Simulation summary

Within DFT (LDA), InGaPAs [R3m] (ε_biax = +1.2% in the (0001) plane) is found to have a calculated band gap of 0.00 eV.

Ta3SbO10 [Pmm2] (-1.2% [001] uniaxial strain) was studied in DFT (PBEsol), where its calculated band gap equals 1.33 eV.

Zn2SSe [P-4m2] (ε_biax = -0.8% in the (001) plane) was studied in PW91+SOC, where its calculated band gap equals 1.55 eV.

NbTiSiGe [Pmmm] was studied in DFT (PBE), where its calculated band gap equals 0.00 eV.

Within DFT (r2SCAN), CoNiSi4 [R-3m] (+1.5% [11-20] uniaxial strain) is found to have a calculated band gap of 0.00 eV.

When unstrained RuSi (P213) is measured, the band gap is 0.31 eV (activated resistivity). B20 RuSi (-1.5% [111] uniaxial strain) was studied in HSE06@PBE (remark: doubtful: the step to a band edge, which was taken from another method's bands, may not hold here), where its calculated band gap equals 0.29 eV.

Within HSE06@PBE, Sr2OS [R-3m] is found to have a calculated band gap of 3.54 eV.

Within HSE06@PBE, HfSnS2Se2 [P3m1] (ε_biax = +1.5% in the (0001) plane) is found to have a calculated band gap of 1.37 eV.

Mo2S2SeTe [P3m1] was studied in SCAN, where its calculated band gap equals 0.35 eV.

Experiment gives YTaO4 (phase not stated) an optical gap of 5.1 eV (undoped, absorption and luminescence spectra). YTaO4 [Cmmm] was studied in DFT (LDA), where its calculated band gap equals 2.61 eV.

Within DFT (PBE), YScB2N4 [P2/m] is found to have a calculated band gap of 0.00 eV.

In the lab, BaS (Fm-3m) shows a band gap of 3.81 eV (NaCl type, single crystal, 2 K, indirect, X conduction band to Γ valence band). rock salt BaS [Fm-3m] was studied in B3LYP, where its calculated band gap equals 3.60 eV.

SrCdS2O8 [Amm2] (fixed CaCdS2O8 cell) was studied in PBE0@PBE, where its calculated band gap equals 6.29 eV.

Li2BiNbO6 [R-3] was studied in HSE06@PBE, where its calculated band gap equals 2.98 eV.

TlAlH4 [I-4m2] was studied in HSE06@PBE, where its calculated band gap equals 3.17 eV.

Li2Ge2O5 [Ccc2] (fixed Li2Si2O5 cell) was studied in HSE06@PBE, where its calculated band gap equals 5.50 eV.